Compound, Symmetry, Case, Functional, Result, experimental value
ZrWMo, No. 74, (2 1 1) face, r2SCAN meta-GGA, work function 3.87 eV, -
Hf₉N₈Te₈, No. 6, -, r2SCAN meta-GGA, formation energy -1.37 eV per atom, -
AgMg₂AlTe₄, No. 121, -, r2SCAN+rVV10, volume 31.8 Å³ per atom, -
TaMo₃C₄, No. 194, -, r2SCAN meta-GGA, net magnetic moment 0.00 μB per atom, -
Si₂ON₂, No. 46, He interstitial defect (Heᵢ), r2SCAN meta-GGA, binding energy of one added He atom -0.48 eV; volume that one added He atom takes up 3.2 Å³; change of the cell's net moment with one He atom added 0.00 μB, -
Cu₂Sc₂O₅, No. 33, -, GGA-PBEsol, bulk modulus 152 GPa, -
Li2ZnF4, R-3, -, r2SCAN meta-GGA, density 2.87 g/cm³; energy above competing phases 66 meV/atom; cohesive energy 4.02 eV/atom, -
LaY₅W₄Sb₂O₂₄, No. 3, -, GGA-PBEsol, calculated least direct gap 1.71 eV, -
Ni₁₆CoSi₇O₃₂, No. 8, -, r2SCANh, band gap by r2SCANh 1.92 eV, -
Mg₁₅CdO₁₆, No. 123, -, HSE06 hybrid DFT, net magnetic moment 0.00 μB per atom, -
Ag₂NiSiSe₄, No. 1, -, r2SCAN+rVV10, bulk modulus 56 GPa, -
Y₅AlSi₆O₂₁, No. 1, -, PBE0, formation energy -3.25 eV per atom, -
Ca5(HAsO4)2(AsO4)2·4H2O, C2/c, -, r2SCAN meta-GGA, formation energy -1.88 eV per atom, -
Ti₂Pt₂C, No. 164, "(0001) face, slab: large", r2SCAN meta-GGA, adsorption energy of F by r2SCAN 0.43 eV, -
Ni₂Te, No. 164, -, r2SCAN meta-GGA, bulk modulus 44 GPa, -
CaCu5-type YCu5, P6/mmm, (21-31) surface, r2SCAN meta-GGA, surface energy 1.59 J/m², -
HfZrO₄, No. 12, -, r2SCAN meta-GGA, shear modulus 52 GPa; Young's modulus 141 GPa, -
La₂GaAl₃, No. 69, -, r2SCAN meta-GGA, density 4.70 g/cm³; energy above competing phases 16 meV/atom; cohesive energy 4.18 eV/atom; states at Fermi level 0.52 per eV per atom, -
Mn4V2O9, P-3c1, -, r2SCAN+U, calculated least direct gap 0.96 eV, -
calcite-type ScBO₃, No. 167, -, GGA-PBEsol, volume 9.9 Å³ per atom, volume = 9.93 Å³/atom (diffraction)
CsSc₄FeOsTe₂, No. 65, -, r2SCAN meta-GGA, formation energy -0.65 eV per atom, -
In₄Se₅S, No. 119, -, r2SCAN+rVV10, bulk modulus 51 GPa, -
Ga₅IrSi₃O₁₅, No. 11, carriers: both, "HSE06 with spin-orbit coupling where it matters, averaged at 300 K, over all directions", mean hole mass in HSE06 5.28 mₑ, -
chalcopyrite MnSnAs₂, -, -, HSE06+D3, volume 25.6 Å³ per atom, -
NbP, No. 187, (10-10) face, r2SCAN meta-GGA, surface energy 2.44 J/m², -
calcite-type GaBO3, R-3c, "(10-14) surface, on: cation", r2SCAN meta-GGA, adsorption energy of H2O on a metal or metalloid ion -1.25 eV; adsorption energy of NH3 on a metal or metalloid ion -1.51 eV; adsorption energy of H2O on a metal or metalloid ion less that of NH3 0.26 eV, -
V₂ZnAl₂C, No. 194, -, r2SCAN+rVV10, volume 13.0 Å³ per atom, -
Mg₃Zn₁₂GeF₃₂, No. 5, gap: HSE06, "the Bethe-Salpeter equation (on r2SCAN's bands, from HSE06's gap)", photon energy of the first bright exciton (counted from HSE06's gap) 4.10 eV, -
Li₈PbCd₄Sn₃Te₁₆, No. 6, Ag interstitial defect (Agᵢ), r2SCAN+rVV10, change of the cell's net moment with one Ag atom added 0.00 μB, -
Ca₂BeZn₃P₄, No. 164, -, r2SCAN meta-GGA, shear modulus 53 GPa; Young's modulus 129 GPa, -
CuMg(OH)₄, No. 15, (1 0 1) face, r2SCAN+U+rVV10, surface energy 0.47 J/m², -
Be₃Se₂S, No. 36, (3 1 0) face, r2SCAN+rVV10, surface energy 0.69 J/m², -